| Crystal | Symmetry | Case | Method | Remark | Result | experiment |
|---|---|---|---|---|---|---|
| Pd5GeP | P4/mmm | - | SevenNet-0 (machine-learned potential) | - | elastic constant C44 36.15 GPa; Poisson's ratio (Hill average) 0.399; longitudinal speed of sound in a polycrystal 4.615 km/s; transverse speed of sound in a polycrystal 1.892 km/s; elastic Debye temperature 256.8 K | - |
| scandium sesquitelluride | R3̄c | - | AM05 | - | hole mass (harmonic mean over directions) 0.149 m_e | - |
| In₂GaAlAs₄ | Amm2 | - | r2SCAN | without LO-TO splitting | highest zone-center phonon frequency 342 cm⁻¹ | - |
| Pt₂Cu₃Al₃ | P6̄2m | - | r2SCAN | - | volume 14 Å³ per atom | - |
| Cd₃HgBi₄As₄ | P3m1 | - | r2SCAN+SOC | - | volume 27 Å³ per atom | - |
| SiSbTe₃ | R3̄ | - | LDA | - | volume 31 Å³ per atom | - |
| TiNi2P2 | I4/mmm | on the lattice of ScNi2P2 | HSE06 | - | density of states within about 0.2 eV of the Fermi level 0.255 states/eV per atom | - |
| L10 AuCu | - | uniaxial strain ∥ [110]: -1% | r2SCAN | - | lattice constant a 2.823 Å; lattice constant c 3.637 Å; density 14.92 g/cm³; mean distance to the nearest neighbour 2.693 Å; shortest distance from Au to its first shell of neighbours 2.693 Å; longest distance from Au to its first shell of neighbours 2.823 Å | unstrained AuCu (tetra-auricupride, P4/mmm): density 15.03 g/cm³; unstrained AuCu (P4/mmm): a = 2.8, c = 3.67 Å (diffraction) |
| iron diantimonide | I4/mcm | - | r2SCAN | doubtful | volume 21 Å³ per atom | FeSb2 (Pnnm): volume 20.32 Å³/atom (diffraction) |
| Ca₂HgNP | P4/mmm | - | PBEsol | - | formation energy -0.6 eV per atom | - |
| CsAcSe₂ | P6₃/mmc | constrained to the CsAcS₂ lattice | r2SCAN | without LO-TO splitting | highest zone-center phonon frequency 183 cm⁻¹ | - |
| Ga₂Zn | C2/m | - | PET-OMAD-S (machine-learned potential) | - | formation energy 0.0 eV per atom | - |
| CaRuGa₂ | P4/mmm | - | HSE06 | - | elastic constant C13 56.80 GPa; elastic constant C33 133.4 GPa; elastic constant C44 64.39 GPa; Poisson's ratio (Hill average) 0.229; longitudinal speed of sound in a polycrystal 5.122 km/s; transverse speed of sound in a polycrystal 3.035 km/s | - |
| Hf₈Rh₂AgAu | I4/mmm | -3% (110) biaxial strain, out-of-plane dimension fixed | PBEsol | - | density of states within about 0.4 eV of the Fermi level 0.574 states/eV per atom; energy relative to the unstrained cell 37.30 meV/atom; mean in-plane stress, positive in tension -11.11 GPa | - |
| Ti₄CN₃ | I4/mmm | - | PBEsol | - | resistivity at 300 K 15 μΩ cm | - |
| Eu₂FeH₆ | Fm3̄m | -1% isotropic strain within the (001) plane | PBEsol | - | density 6.823 g/cm³; mean distance to the nearest neighbour 1.811 Å; shortest distance from Fe to its first shell of neighbours 1.614 Å; longest distance from Fe to its first shell of neighbours 1.615 Å; strain normal to the (001) plane 0.575 % | - |
| MgAg2Zn3 | P6/mmm | - | HISS | - | calculated band gap 0.0 eV | - |
| Al₅P₂AsN₂ | I4̄m2 | under 3 GPa | LDA | without LO-TO splitting | highest zone-center phonon frequency 642 cm⁻¹ | - |
| In₂Ga₂BAs₅ | I4̄m2 | - | GAM | - | bulk modulus 54 GPa | - |
| SrCd₂Ga₂ | I4/mmm | - | HSE06 | - | calculated band gap 0.0 eV | - |
| RbKZn₂As₂ | P3̄m1 | - | LDA | - | volume 26 Å³ per atom | - |
| Sr₂CrNbO₆ | C2/m | uniaxial strain ∥ [010]: +2% | r2SCAN | not the ground state | net magnetic moment 0.3 μB per atom | - |
| hexagonal gallium monotelluride | P6₃/mmc | - | rVV10 | - | volume 32 Å³ per atom | GaTe (C2/m): volume 29.94 Å³/atom (diffraction) |
| Li2SiO3 | Cc | - | r2SCAN | - | volume 10 Å³ per atom | Li2SiO3 (Cmc21): volume 9.83 Å³/atom (298 K, diffraction) |
| Te₃SeO₈ | C2 | - | PBEsol | - | static dielectric constant 41 | - |
| Hf₂Sn₂Te₅S₃ | P1 | - | r2SCAN+D3(BJ) | - | formation energy -0.8 eV per atom | - |
| Mo₂SiC | Imm2 | - | LDA | doubtful: it includes the strain energy of another functional's geometry | formation energy 0.0 eV per atom | - |
| MgCaAuAg | F-43m | - | LDA | - | formation energy -0.5 eV per atom | - |
| WNiPd₃ | Cm | - | SevenNet-0 (machine-learned potential) | - | transverse speed of sound in a polycrystal 1.826 km/s; elastic Debye temperature 253.0 K | - |
| Na₄H₄TeS₃ | Cm | - | r2SCAN | - | hole mass (harmonic mean over directions) 1.002 m_e | - |
| TaMo₅ | Cmmm | -1% isotropic strain within the (001) plane | r2SCAN | - | lattice constant a 4.439 Å; lattice constant b 9.427 Å; lattice constant c 4.528 Å; density 11.58 g/cm³; mean distance to the nearest neighbour 2.709 Å; shortest distance from Mo to its first shell of neighbours 2.694 Å | - |
| YNiGe | P63/mmc | - | PET-OMat-S (machine-learned potential) | - | volume 18 Å³ per atom | - |